- BiSbTe3 (space group #12), P_Te (next to 3 Sb), 1 out of 18: PBE+D3(BJ) unit-cell parameter a 7.418 Å, length of lattice vector b 4.279 Å, cell parameter along the c axis 20.11 Å, ⟨d⟩ from the doped site to its 3 NNs 2.658 Å, atomic volume change ΔΩ/Ω_0 -2.346 %
- ordered In0.25Ga0.25Al0.5N (space group #156), Mg_In, 1 out of 4: DFT (PBE) unit-cell parameter a 3.227 Å, cell parameter along the c axis 10.64 Å, ⟨d⟩ from the doped site to its 4 NNs 2.042 Å, atomic volume change ΔΩ/Ω_0 -1.668 %
- Mo2WZrSi4 (space group #25), Sc_W, 1 out of 4: r2SCAN meta-GGA unit-cell parameter a 3.195 Å, length of lattice vector b 7.631 Å, cell parameter along the c axis 5.188 Å, ⟨d⟩ from the doped site to its 6 NNs 2.686 Å, atomic volume change ΔΩ/Ω_0 0.886 %
- Y2O2Se (yttrium oxyselenide) (space group #164): DFT (PBE) unit-cell parameter a 3.845 Å, cell parameter along the c axis 6.834 Å
- Sn2GeSeTe2 (space group #156), In_Sn (6-fold site), doped with 12.5% indium: DFT (PBE) unit-cell parameter a 4.306 Å, cell parameter along the c axis 11.10 Å, ⟨d⟩ from the doped site to its 6 NNs 3.210 Å, atomic volume change ΔΩ/Ω_0 -0.601 %
- Sb2AsPO10 (space group C2), Mo substituting for Sb, 1 in 4: DFT (PBE) unit-cell parameter a 6.911 Å, length of lattice vector b 8.446 Å, cell parameter along the c axis 7.254 Å, ⟨d⟩ from the doped site to its 6 NNs 1.972 Å, atomic volume change ΔΩ/Ω_0 1.047 %
- Ca3GeO (space group Imma), Si substituting for Ge, 1 in 6: DFT (PBEsol) unit-cell parameter a 6.605 Å, length of lattice vector b 9.345 Å, cell parameter along the c axis 6.632 Å, ⟨d⟩ from the doped site to its 12 NNs 3.308 Å, atomic volume change ΔΩ/Ω_0 -0.123 %
- WTaS2Se2 (space group #156), Sb_Ta, 1 out of 4: PBE+D3(BJ) unit-cell parameter a 3.325 Å, cell parameter along the c axis 12.42 Å, ⟨d⟩ from the doped site to its 6 NNs 2.676 Å, atomic volume change ΔΩ/Ω_0 2.739 %
- RuNbB (space group #189): DFT (PBE) unit-cell parameter a 6.302 Å, cell parameter along the c axis 3.229 Å
- GeGaSbTe4 (space group R3m): rev-vdW-DF2 unit-cell parameter a 4.196 Å, cell parameter along the c axis 39.79 Å, density 6.359 g/cm^3, average nearest-neighbor distance 2.922 Å, avg. interlayer spacing 13.26 Å
- ordered ScIn0.5Ga0.5O3 (space group #164): DFT (PBEsol) unit-cell parameter a 3.368 Å, cell parameter along the c axis 12.40 Å
- α-yttrium trialuminide, Sn_Al, 1 out of 18: DFT (PBEsol) unit-cell parameter a 6.257 Å, cell parameter along the c axis 4.600 Å, ⟨d⟩ from the doped site to its 12 NNs 3.046 Å, atomic volume change ΔΩ/Ω_0 1.418 %
- Mo5Ti (space group #10): DFT (PBE) unit-cell parameter a 2.762 Å, length of lattice vector b 4.452 Å, cell parameter along the c axis 7.688 Å, density 9.268 g/cm^3, average nearest-neighbor distance 2.708 Å, conventional unit cell angle β 90.39 degrees
- AlCr2B2 MAB phase, Ga_Al, +1% biaxial strain in the (100) plane (indexed on the ordered cell), 1 in 5: DFT (PBEsol) unit-cell parameter a 2.892 Å, length of lattice vector b 11.09 Å, cell parameter along the c axis 2.930 Å, ⟨d⟩ from the doped site to its 2 NNs 2.303 Å, atomic volume change ΔΩ/Ω_0 0.024 %
- WSSe (space group #6), Cl_S (site 4 of 4), doped with 12.5% chlorine: r2SCAN+D3(BJ) unit-cell parameter a 5.596 Å, length of lattice vector b 3.245 Å, cell parameter along the c axis 12.79 Å, ⟨d⟩ from the doped site to its 3 NNs 2.533 Å, atomic volume change ΔΩ/Ω_0 0.461 %
- GaAlP2 (space group Pmc21): DFT (PBE) unit-cell parameter a 3.886 Å, length of lattice vector b 6.722 Å, cell parameter along the c axis 6.389 Å, density 3.157 g/cm^3, average nearest-neighbor distance 2.379 Å, separation of the closest pair of atoms 2.377 Å
- low cristobalite (silicon dioxide): DFT-LDA unit-cell parameter a 4.957 Å, cell parameter along the c axis 6.885 Å; vs experiment: a = 4.97, c = 6.94 Å (low-cristobalite)
- delafossite copper indium oxide: DFT (PBE) unit-cell parameter a 3.347 Å, cell parameter along the c axis 17.57 Å, density 6.147 g/cm^3, average nearest-neighbor distance 1.949 Å, separation of the closest pair of atoms 1.863 Å; vs experiment: a = 3.29, c = 17.39 Å (3-layer polytype, powder)
- Cu (space group Fm-3m): DFT (PBEsol) unit-cell parameter a 3.567 Å, average nearest-neighbor distance 2.522 Å, avg. distance from Cu to its 12 NNs 2.522 Å; vs experiment: a = 3.61 Å (fcc, 298 K)
- AlInScN3 (space group #156): DFT (PBEsol) unit-cell parameter a 3.122 Å, cell parameter along the c axis 7.612 Å, density 5.913 g/cm^3, average nearest-neighbor distance 2.171 Å, separation of the closest pair of atoms 2.108 Å
- SnReS4 (space group P-6m2), Sb substituting for S (next to 3 Re), 1 in 16: PBE+D3(BJ) unit-cell parameter a 3.422 Å, cell parameter along the c axis 11.69 Å, ⟨d⟩ from the doped site to its 3 NNs 2.791 Å, atomic volume change ΔΩ/Ω_0 0.756 %
- In2GaP3 (space group I-4m2): DFT (PBE) unit-cell parameter a 4.100 Å, cell parameter along the c axis 17.49 Å, density 4.432 g/cm^3, average nearest-neighbor distance 2.493 Å, separation of the closest pair of atoms 2.430 Å
- In3Pd2 (space group #164): DFT (PBE) unit-cell parameter a 4.603 Å, cell parameter along the c axis 5.620 Å, density 8.972 g/cm^3, average nearest-neighbor distance 2.782 Å, separation of the closest pair of atoms 2.781 Å; vs experiment: a = 4.537, c = 5.508 Å
- Cd3SSeTe (space group #156), In_Cd (site 6 of 6), 1 out of 18: DFT (PBEsol) unit-cell parameter a 4.360 Å, cell parameter along the c axis 21.30 Å, ⟨d⟩ from the doped site to its 4 NNs 2.703 Å, atomic volume change ΔΩ/Ω_0 0.912 %